r2SCAN+D3(BJ) gives oxammite (C2H10N2O5) a mean atomic volume of 7.9 Å^3/atom. As measured, C2H10N2O5 (P21212) has a volume of 8.30 Å³/atom (diffraction).